With PBEsol, we obtain for Bi2CN2O2 (P63/mmc) a Debye temperature (elastic) of 250.2 K. Calculations on tetragonal PdRu8 (I4/mmm) with r2SCAN yield an elastic constant C33 of 479.9 GPa, an elastic constant C44 of 239.5 GPa, a Poisson's ratio (Voigt–Reuss–Hill average) of 0.252, a polycrystalline longitudinal elastic wave velocity v_l of 6.679 km/s, a speed of sound (shear waves, polycrystal) of 3.847 km/s and a Debye temperature (elastic) of 531.7 K. With PBEsol, we obtain for orthorhombic ordered Hf0.5Zr0.5CoZn (Amm2) (strained +1.5% in shear between [010] and [100]) a near-Fermi-level density of states (DOS, window half-width ≈ 0.2 eV) of 0.565 states/eV per atom, a strain energy per atom of 1.140 meV atom⁻¹ and a shear stress of 1.671 GPa. With r2SCAN, we obtain for rhombohedral InPbSb (R3m) a V/N of 31.8 Å3/atom. Calculations on CF4 phase II with r²SCAN+D3(BJ) (remark: doubtful: two programs disagree under rVV10) yield a reciprocal of the direction-averaged inverse hole effective mass of 8.468 m_e. Calculations on orthorhombic YSc2Ge4 (Immm) with HSE06 yield a near-Fermi-level density of states (DOS, window half-width ≈ 0.2 eV) of 0.262 states/eV per atom. Calculations on orthorhombic YBO2Se (Cmc21) with MACE-MPA-0+D3(BJ) (machine-learned potential) yield a heat of formation of -2.59 eV per atom. Calculations on tetragonal AuInSnTe4 (I-4) with HSE06 yield a heat of formation of -0.28 eV per atom. With mBEEF, we obtain for monoclinic Ca4Ni4Al (C2/m) (+1.5% (010) biaxial strain) (remark: doubtful) a near-Fermi-level density of states (DOS, window half-width ≈ 0.2 eV) of 0.506 states/eV per atom. Calculations on Ca2PdAu3In2 (P3m1) (+2% biaxial strain in the (0001) plane) with PBEsol yield a V/N of 21.7 Å3/atom. Calculations on cubic TiCu3 (Pm-3m) (constrained to the TiPd3 lattice) with EAM (force field) yield a bulk elastic modulus of 77 GPa. Calculations on orthorhombic ZrPtGe (Pnma) with r²SCAN+SOC yield a near-Fermi-level density of states (DOS, window half-width ≈ 0.4 eV) of 0.251 states/eV per atom. Calculations on triclinic Sr3PbCu2O6 (P1) (chemically ordered, Cm) with SevenNet-l3i5 (machine-learned potential) yield a V/N of 15.1 Å3/atom. With PBEsol, we obtain for hcp Pt (P63/mmc) (remark: doubtful) an average band velocity magnitude at E_F of 3.499 10⁵ m/s. Experiment gives C5H3I2N (Fmm2) at ambient pressure a volume of 16.30 Å³/atom (148 K, diffraction). With rVV10, we obtain for orthorhombic C5H3I2N (Fmm2) (pressure: 2 GPa) a V/N of 14.2 Å3/atom. Calculations on B2 PdIn with r2SCAN yield a reflectance (589 nm) of 44.34 %, a refractive index at a wavelength of 589 nm of 1.724, a k at 589 nm of 2.229, a refractive index at a wavelength of 193 nm of 1.691 and a k at 193 nm of 2.206. With r²SCAN+D3(BJ), we obtain for tetragonal PS2 (P42nm) a mass per unit volume of 1.804 g/cm³, a mean distance to the closest neighbouring atom of 2.057 angstrom, an a of 13.25 angstrom, a unit-cell edge length c of 3.986 angstrom and an avg. NN distance at the P site (2 neighbors) of 2.056 angstrom. Calculations on tetragonal Ba2ZrSnO6 (P4/mmm) with MACE-MPA-0 (machine-learned potential) (remark: without LO-TO splitting) yield a highest phonon wavenumber at q = 0 (without LO–TO splitting) of 662 cm-1. Calculations on trigonal RbLiMoO4 (P31c) (+0.5% (0001) biaxial strain) with r2SCAN (remark: doubtful) yield a m_e* of 4.38 m_e. Calculations on Mg2La2Sb2As (I4/mmm) with PBEsol yield a heat of formation of -0.80 eV per atom. With PBEsol, we obtain for YAgCuGa (F-43m) a heat of formation of -0.32 eV per atom. Calculations on tetragonal Ti2FeIr2PdTl2 (P-4m2) (constrained to the Ti2FeIr2PdAl2 lattice) with HSE06 yield a calculated E_gap of 0.00 eV. As measured, WSe2 (P63/mmc) has a volume of 20.15 Å³/atom (diffraction). With rev-vdW-DF2, we obtain for hexagonal WSe2 (P-6m2) a V/N of 22.5 Å3/atom. Calculations on BaLi4GeSi2 (P4/mmm) with PBEsol (remark: without LO-TO splitting) yield a highest phonon wavenumber at q = 0 (without LO–TO splitting) of 437 cm-1.